First-principles data

Formula, Space group, Case, Method, Remark, Result, observed
Li10Zn4O9, "P42/nmc, tetragonal", under biaxial strain of +1.5% in the (001) plane, DFT (r2SCAN), -, conduction-band effective mass 0.52 m_0, -
Ag3AsO4, "R3c, rhombohedral", uniaxial strain ∥ [11-20]: -1%, hybrid DFT (HSE06), -, calculated direct band gap 1.411 eV, "unstrained Ag3AsO4 (P-43n): band gap 1.55 eV (powder, diffuse reflectance)"
Rh3Ni2Cu, "P3m1, trigonal", -, PET-OMat-S (machine-learned potential), -, C44 64.36 GPa; ν_VRH 0.318; longitudinal sound velocity vl (polycrystalline) 5.458 km s⁻¹; transverse elastic wave velocity in the polycrystal 2.821 km s⁻¹; θD from the mean sound velocity 401.3 K, -
CuMn2Se4, "Fd-3m, cubic", spin-parallel state, hybrid DFT (HSE06), -, net magnetic moment μ 1.00 Bohr magnetons per atom, -
GaIn3N4, "Imm2, orthorhombic", -, DFT (LDA), -, DOS within ~0.2 eV of EF 0.047 states/eV per atom, -
HfO2, P42/nmc, -, DFT-PBEsol, doubtful, reciprocal of the direction-averaged inverse hole effective mass 1.258 m_0, -
PbMgSe2, "Pmc21, orthorhombic", -, hybrid DFT (HSE06), -, conduction-band effective mass 0.54 m_0, -
PbSnMgTe3, "C2, monoclinic", -, DFT (r2SCAN), -, onset energy of strong light absorption (abs. coeff. 10/μm) 1.342 eV; 589 nm reflectivity 56.52 %; 589 nm refractive index 5.542; k (589 nm) 2.861; 193 nm refractive index 1.411; k (193 nm) 1.971, -